Calculated properties

| Compound | Symmetry | System | Theory | Remark | Result | measured |
|---|---|---|---|---|---|---|
| In2Cu2Sn | C2/c | - | PET-MAD-S 1.6 (machine-learned potential) | - | lowest optical phonon frequency at Γ (imaginary shown as negative) 33.36 cm⁻¹ | - |
| Ba₄Si₃GeN₈ | No. 81 | - | r²SCAN | - | volume 14.8 Å3/atom | - |
| Ti₁₃Co₂ | No. 2 | neutral titanium on the cobalt site (TiCo), supercell of 30 atoms | GGA-PBEsol | - | density of electronic states g(E) within roughly 0.4 eV on either side of the Fermi level 1.254 states/eV per atom | - |
| Cs2KIrH6 | Fm-3m | - | PET-MAD-S 1.6 (machine-learned potential) | - | lowest optical phonon frequency at Γ (imaginary shown as negative) 77.67 cm⁻¹ | - |
| Ga₂AlN₂P | No. 186 | - | r²SCAN+D4 | - | density of electronic states g(E) within roughly 0.4 eV on either side of the Fermi level 0.040 states/eV per atom | - |
| Ba3IrO7 | P4/mbm | (100) surface, 11.6 Å film | LDA | - | magnetization M 0.06 μB per atom | - |
| Cs₂NaNbOF₅ | No. 107 | - | r²SCAN | - | length of lattice vector a 6.321 Å | - |
| GaAl5N4P2 | P3m1 | neutral Al vacancy (site 1 of 5), 36-atom cell, from the pure elements | PET-OMat-S (machine-learned potential) | - | defect formation energy 4.59 eV | - |
| MgHfZn₂ (110) | No. 225 | 9.1 Å thin film | r²SCAN+SOC | - | WF 4.40 eV | - |
| Hf₃Ta₂Ga₃ | No. 162 | neutral hafnium vacancy defect (VHf), supercell of 48 atoms | HISS | - | density of electronic states g(E) within roughly 0.4 eV on either side of the Fermi level 0.432 states/eV per atom | - |
| HfNi₃Ge₂ (10-10) | No. 194 | 7.0 Å thin film | r²SCAN+rVV10 | - | density of electronic states g(E) within roughly 0.2 eV on either side of the Fermi level 0.615 states/eV per atom | - |
| Y₂ScTe₂ (100) | No. 127 | 12.0 Å thin film | HSE | - | density of electronic states g(E) within roughly 0.2 eV on either side of the Fermi level 0.749 states/eV per atom | - |
| MgScCu₂Ga₂ (11-20) | No. 164 | 4.2 Å thin film | HISS+SOC | - | theoretical bandgap energy 0.00 eV | - |
| Li₂TeS₃ | No. 14 | - | HSE | - | theoretical bandgap energy 1.21 eV | band gap = 1.95 eV (powder, diffuse reflectance) |
| Hf₂TaNbC₄ | No. 139 | silicon dopant on a carbon site (SiC) (next to 4 Hf, 1 Nb and 1 Ta), sublattice concentration 1/16 | TM | - | substitution energy E_sub 3.78 eV | - |
| Al | No. 71 | iridium substitutional (IrAl), sublattice concentration 1/48 | HSE | - | density of electronic states g(E) within roughly 0.4 eV on either side of the Fermi level 0.348 states/eV per atom | - |
| Hf₄Ta₂NbC₇ | No. 12 | - | r²SCAN | - | density of electronic states g(E) within roughly 0.4 eV on either side of the Fermi level 0.241 states/eV per atom; energy relative to the composition-weighted average of Hf₄Nb₃C₇ and Hf₄Ta₃C₇ in their C2/m forms -1.151 meV per atom | - |
| GeBi₂Te₄ | No. 166 | mercury dopant on a bismuth site (HgBi), sublattice concentration 1/8 | mBEEF | doubtful: it includes the strain energy of another functional's geometry | substitution energy E_sub 0.74 eV | - |
| BaYPt2 | P4/mmm | (110) surface, 10.1 Å film | r²SCAN | - | surface energy σ 0.75 J m⁻² | - |
| CaCu3Ge4O12 | Im-3 | - | GAM | - | largest single-site spin moment (m_max) 0.541 Bohr magnetons | ordered moment = 1.1 μB (polycrystal, for Cu, 5 K, SQUID saturation magnetization per Cu) |
| La8CuSn2 | P-1 | (010) surface, 12.9 Å film | SG4 | - | WF 3.09 eV | - |
| BaAg₃In (100) | No. 107 | 10.0 Å thin film | MACE-MPA-0 (machine-learned potential) | - | surface energy σ 0.52 J m⁻² | - |
| LuFe₂Si₂ | No. 139 | neutral silicon vacancy defect (VSi), 25-atom host supercell, chemical potentials taken from the elemental phases | MACE-MPA-0 (machine-learned potential) | - | defect formation energy 3.41 eV | - |
| RuPdGaAl | No. 47 | cadmium dopant on a gallium site (CdGa), sublattice concentration 1/8 | GGA-PBEsol | - | density of electronic states g(E) within roughly 0.4 eV on either side of the Fermi level 0.282 states/eV per atom | - |
| Ba₆ScAl₃O₁₂ | No. 38 | - | rigid-ion Morse (force field) | doubtful: the cell and its end members may not have kept one structure | energy relative to the composition-weighted average of Ba₃Al₂O₆ and Ba₃Sc₂O₆ in their I4/mmm forms 3.312 meV per atom | - |
| UCuSb₂ | No. 129 | - | v2-sregTM | - | magnetization M 0.61 μB per atom | - |
| SrAg₂GeS₄ (010) | No. 31 | 13.0 Å thin film | r²SCAN+rVV10 | - | surface energy σ 0.36 J m⁻² | - |
| Ir₂Co | No. 139 | - | HSE | - | theoretical bandgap energy 0.00 eV | - |
| IrAsTe | No. 31 | - | revTPSS | doubtful: it includes the strain energy of another functional's geometry | E_f -0.36 eV/atom | - |
| Ga₇P₆As | No. 160 | germanium dopant on a gallium site (GeGa) (site 6 of 7), sublattice concentration 1/21 | r²SCAN+rVV10 | - | substitution energy E_sub 1.94 eV | - |
| gamma-Si₃N₄ | - | niobium dopant on a silicon site (NbSi) (6-fold site), with 16.7% niobium | WC | doubtful: the moment doesn't fit the electron count, so bands are partly filled on this k-mesh | total magnetic moment per cell 0.648 Bohr magnetons; largest single-site spin moment (m_max) 0.375 Bohr magnetons | - |
| AuCoO2 | P63/mmc | neutral H interstitial, 32-atom cell | r²SCAN | - | displacement d_max of the most displaced host atom 0.085 Å | - |